orthorhombic Sn2Pb3Si3 (Amm2, #38), +1.5% biaxial strain in the (001) plane | r²SCAN (remark: doubtful: the k-mesh, or the interpolation on it, may be too coarse) | density of states N(E) averaged over approximately EF ± 0.2 eV: 0.127 states/eV per atom
BaMgCu2P2 (P-3m1), -3% biaxial strain in the (10-10) plane | HSE | theoretical energy gap: 0.0 eV
monoclinic C26H16O2 (P21/c, #14), at 1.5 GPa | r2SCAN+D3(BJ) | harmonic mean of the directional hole effective masses: 1.517 mₑ
alpha-O (C2/m), +1% uniaxial strain along [010] | HISS | theoretical energy gap: 5.6 eV
Rb2AgTlF6 (C2/m), +1% uniaxial strain along [100] | r²SCAN | theoretical smallest direct gap: 0.961 eV
tetragonal CoPtPd2 (I-4m2, #119), on the lattice of CoPtNi2 | HSE | magnetic moment per atom: 0.7 μB/atom
tetragonal Ba2Sr2Se3Te (I4/mmm, #139), at 2 GPa | r²SCAN | theoretical energy gap: 2.1 eV
tetragonal Y2CoPdC (P4/mmm, #123), +2% biaxial strain in the (001) plane | r²SCAN | density of states N(E) averaged over approximately EF ± 0.2 eV: 0.446 states/eV per atom | strain energy: 11.30 meV/atom | half-trace of the in-plane stress tensor (compression negative): 4.998 GPa
cubic VGe (P213, #198) | GGA-PBEsol | bulk modulus K: 172 GPa
triclinic Pt3Ni2 (P-1, #2), no spin | r²SCAN | a: 4.621 Å | lattice constant b: 4.649 Å | unit-cell parameter c: 7.010 Å | theoretical density: 17.30 g/cm³ | mean distance to the closest neighbouring atom: 2.566 Å
alpha-AgGaO2, +0.8% uniaxial strain along [0001] | WC | cell volume per atom: 12 Å³/atom; vs measured: unstrained AgGaO2 (Pna21): volume = 13.59 Å³/atom (293 K, diffraction)
MgZrPd2 (Cmmm), +3% biaxial strain in the (100) plane | r²SCAN | theoretical energy gap: 0.0 eV
orthorhombic In7Pb5 (Pmm2, #25), +2.25% biaxial strain in the (001) plane, other dimensions held | GGA-PBEsol (remark: doubtful) | strain energy: 8.058 meV/atom
CoNi2 (C2/m) | OFR2 | density of states N(E) averaged over approximately EF ± 0.2 eV: 0.964 states/eV per atom | spin polarization near the Fermi level: -68.65 % | max. atomic spin moment ms: 1.724 Bohr magnetons
tetragonal Ag2InSbSe4 (I-4m2, #119) | r²SCAN | cell volume per atom: 23 Å³/atom
monoclinic Sc5Sn4 (C2/m, #12) | HSE | cell volume per atom: 23 Å³/atom
monoclinic InSn2Sb3 (Cm, #8) | HSE (remark: doubtful: it includes the strain energy of another functional's geometry) | E_form: 0.1 eV atom⁻¹
cubic LaCuO3, at 16 GPa | HSE | cell volume per atom: 10 Å³/atom; vs measured: LaCuO3 (P4/mmm) at ambient pressure: volume = 11.59 Å³/atom (diffraction)
orthorhombic PdAg2Se (Cmcm, #63), on the lattice of PdAg2S | r²SCAN | mean distance to the closest neighbouring atom: 2.495 Å | average Se-site bond length (6 nearest neighbors): 2.541 Å
trigonal TaMoSi2C4 (P3m1, #156), P3m1 order with 40% unlike pairs | GGA-PBEsol | density of states N(E) averaged over approximately EF ± 0.4 eV: 0.441 states/eV per atom | total energy with respect to the P3m1 configuration with 20% unlike-atom pairs: 104.3 meV/atom
YTeSe2O (P4/nmm) | mBEEF | density of states N(E) averaged over approximately EF ± 0.2 eV: 0.138 states/eV per atom
Ba2MgUO6 (Fm-3m), +3% biaxial strain in the (111) plane, other dimensions held | r²SCAN | frequency of the lowest Γ-point optical mode (negative values denote imaginary frequencies): -47.63 1/cm | mean clamped-ion dielectric constant: 3.999 | zero-frequency electronic refractive index (directional average): 2.000 | birefringence Δn (ne − no): -0.007
hexagonal MgZrNi (P-62m, #189) | r²SCAN | cell volume per atom: 17 Å³/atom
monoclinic Ga2Al3AsSb4 (Cm, #8), +2% uniaxial strain along [010] | GGA-PBEsol | cell volume per atom: 28 Å³/atom